Calculated properties

compound, space group, case, experiment, functional, formation energy per atom [eV atom⁻¹]
CaNH (calcium imide), P4/nmm, -, -, GGA-PBE, -0.66
LaBiF₈, Cccm, -, -, r²SCAN, -2.94
NaFeGeO₄, Pc, -, -, r²SCAN+U, -1.85
W₈Os₂C₉, R3̄m, -, -, r²SCAN, -0.04
Li₂MgF₄, Cmmm, spin-restricted, -, r²SCAN+rVV10, -3.41
Cs2MoBr6, Fm-3m, -, -, r²SCAN+U, -1.37
RbFe₂SeS₂, Cmcm, -, -, r²SCAN, -0.88
WB₃P₅, P6₃mc, spin-restricted, -, r²SCAN, -0.43
MnFeIn₂O₆, P1, -, -, r²SCAN+U, -1.85
RbYbSe₂, R3̄m, -, -, r²SCAN+rVV10, -1.81
IrMo₂Te₄I₃, P312, -, -, r²SCAN+D4, -0.25
C₂HNBr₃, P1̄, -, -, r²SCAN+D4, 0.09
NaTaO₃ (sodium metatantalate), R3̄c, -, "NaTaO3 (orthorhombic perovskite, Pnma): formation enthalpy -1378 kJ/mol (powder, 298 K, oxide melt solution calorimetry with thermochemical cycle)", r²SCAN, -2.90
Cs₅Cd₂Tl₁₁, Amm2, -, -, r²SCAN, -0.18
La₂SbI₂, P3̄m1, -, -, r²SCAN, -1.67
BeF2, I-4m2, -, "BeF2 (quartz type, P3121): formation enthalpy -1026.8 kJ/mol (298 K)", r²SCAN, -3.48
Ti₃Mo₂C₅, R3̄m, -, -, GGA-PBE, -0.52
KNaBe2F6, C2/c, -, -, r²SCAN, -3.36
Ni₂HfTe₂, P2₁/m, -, -, r²SCAN, -0.59
Rb₂MgSnO₄, Pnnm, -, -, r²SCAN+rVV10, -2.06
MnCr(BO₃)₂, P1̄, -, -, GGA-PBE, -2.06
CoF₃ (cobaltic fluoride), P2₁/c, -, CoF3 (R-3c): formation enthalpy -193.8 kcal/mol (298 K), r²SCAN+U, -2.13
HoFe₄Ge₂, Pnnm, -, -, GGA-PBE, -0.33
GdPt₃Si, P4mm, -, -, r²SCAN, -1.14
NdPO4, P21/c, -, "formation enthalpy -3.394 eV/atom (monazite, powder, 298.15 K, high temperature drop solution calorimetry)", r²SCAN, -3.26
ThRhAl, Pnma, -, -, r²SCAN, -0.92
SrLu₂O₄ (strontium lutetium oxide), P2/m, -, -, r²SCAN, -3.47
Re₃O₈, Cmmm, -, -, GGA-PBE, -1.54
Na₃AlP₂, Ibam, -, -, HSE, -0.60
ZnCo₂O₃, Cmc2₁, -, -, r²SCAN+U, -1.39
RbCuCdS₂, P3m1, spin-restricted, -, r²SCAN, -0.82
ZrNI (zirconium nitride iodide), P2₁/c, -, -, r²SCAN+rVV10, -1.67